First-principles data

compound & space group & system & method & remark & result & expt. \\
\hline
cubic IrSi & No. 221 & - & DFT-r2SCAN & - & DOS within ~0.2 eV of E$_{F}$ 1.063 states/eV per atom; average electron speed at the Fermi level 3.483 10⁵ m/s & - \\
MnP-type WP & Pnma & - & LDA (VWN) & - & DOS within ~0.2 eV of E$_{F}$ 0.404 states/eV per atom & - \\
tetragonal HfZrN$_{2}$ & No. 123 & - & AM05 & - & DOS within ~0.2 eV of E$_{F}$ 0.309 states/eV per atom & - \\
cubic TiNi$_{3}$ & No. 221 & in the TiPt$_{3}$ lattice & DFT (LDA) & - & DOS within ~0.2 eV of E$_{F}$ 1.139 states/eV per atom; average electron speed at the Fermi level 1.096 10⁵ m/s; maximum site-projected spin moment 0.000 μ_B & - \\
orthorhombic InSbS$_{4}$ & No. 65 & - & DFT-PBE & doubtful & DOS within ~0.2 eV of E$_{F}$ 0.383 states/eV per atom & - \\
PtCu4Al2 & R3m & -0.8% uniaxial strain along [0001] & DFT-PBE & - & DOS within ~0.2 eV of E$_{F}$ 0.330 states/eV per atom; energy difference ΔE with respect to the unstrained lattice 0.472 meV/atom; uniaxial stress σ (positive in tension) -1.556 GPa & - \\
marcasite-type CrSb$_{2}$ & - & - & DFT-PBE & not the ground state & DOS within ~0.2 eV of E$_{F}$ 0.539 states/eV per atom; spin polarization near E$_{F}$ -92.57 %; maximum site-projected spin moment 1.897 μ_B & ordered moment = 1.94 μB (marcasite, for Cr, neutron diffraction) \\
Fe2Co4InPb & R-3m & - & DFT-r2SCAN & doubtful & DOS within ~0.2 eV of E$_{F}$ 0.368 states/eV per atom; spin polarization near E$_{F}$ -9.98 % & - \\
Si3C2Ge & Imm2 & +1.6% uniaxial strain along [100] & DFT (LDA) & - & DOS within ~0.2 eV of E$_{F}$ 0.130 states/eV per atom & - \\
trigonal HgTl$_{2}$C$_{2}$ & No. 164 & - & rev-vdW-DF2 & - & DOS within ~0.2 eV of E$_{F}$ 0.553 states/eV per atom & - \\
SrMgCuSb2 & P3m1 & - & RPBE & - & DOS within ~0.2 eV of E$_{F}$ 0.487 states/eV per atom & - \\
WMoC & P3m1 & -4.5% uniaxial strain along [1-100] & DFT (LDA) & - & DOS within ~0.2 eV of E$_{F}$ 0.499 states/eV per atom; average electron speed at the Fermi level 6.569 10⁵ m/s & - \\